First-principles data

- orthorhombic MnNF (space group Pmn21), at 2 GPa: HSE06 calculated E_g (direct) 1.336 eV, largest local magnetic moment (spin contribution) 2.830 μ_B
- rhombohedral Zn2SnSiO6 (space group R3): PBEsol calculated E_g (direct) 2.084 eV
- orthorhombic Cu2TiSe2Te (space group Imm2): HSE06 calculated E_g (direct) 1.518 eV
- monoclinic Cu4Hf2Te5S (space group Cm): rev-vdW-DF2 calculated E_g (direct) 0.376 eV
- triclinic AlGa3Sn4O14 (space group P1), on the lattice of AlGa3Ge4O14: HSE12s (remark: doubtful: a control may not isolate what it is meant to, or may not be quite as described) calculated E_g (direct) 3.345 eV
- orthorhombic K2LiAgBr2Cl2 (space group Pmm2): CAM-B3LYP calculated E_g (direct) 7.420 eV, median photon energy hν for optical transitions 13.26 eV
- trigonal BeCd5Te6 (space group P3m1): TPSS calculated E_g (direct) 1.056 eV
- tetragonal BaLa2MnS5 (space group I4/mcm), spins alternating (101) planes: HSE06 calculated E_g (direct) 2.351 eV, largest local magnetic moment (spin contribution) 4.322 μ_B; vs measured: BaLa2MnS5 (I4/mcm): ordered moment = 4.21 μB (for Mn, 7 K, powder neutron diffraction)
- NaLi2Rh3S6 (space group R-3): SCAN0 calculated E_g (direct) 3.228 eV
- hexagonal BTe3O3F15 (space group P63/m), +3% biaxial strain in the (0001) plane: GW (G₀W₀@r2SCAN) calculated E_g (direct) 9.148 eV
- tetragonal magnesium boron nitride (Mg3BN3) (space group P4/mmm), +1.5% biaxial strain in the (100) plane, other dimensions held: HSE06 calculated E_g (direct) 1.543 eV, strain energy per atom 4.788 meV/atom, average of the two in-plane principal stresses (tension taken as positive) 4.940 GPa
- tetragonal LiAg2SbSe4 (space group I-4): GW (G₀W₀@r2SCAN) calculated E_g (direct) 1.171 eV
- 8H-silicon carbide (space group P63mc), +3.6% shear strain between [11-20] and [1-100]: GW (G₀W₀@HSE06) calculated E_g (direct) 3.908 eV, median photon energy hν for optical transitions 8.789 eV; vs measured: unstrained SiC (3C, F-43m): smallest direct gap = 6.0 eV (298 K)
- Ga2B3N5 (space group Cm), -0.75% biaxial strain in the (010) plane: GW (G₀W₀@r2SCAN) calculated E_g (direct) 5.266 eV
- Y6ScInN8 (space group P2/m): HSE06 calculated E_g (direct) 1.472 eV, median photon energy hν for optical transitions 6.785 eV
- rhombohedral GeBiSe3 (space group R-3): HSE06+D3 (remark: doubtful: two programs disagree under rev-vdW-DF2) calculated E_g (direct) 1.059 eV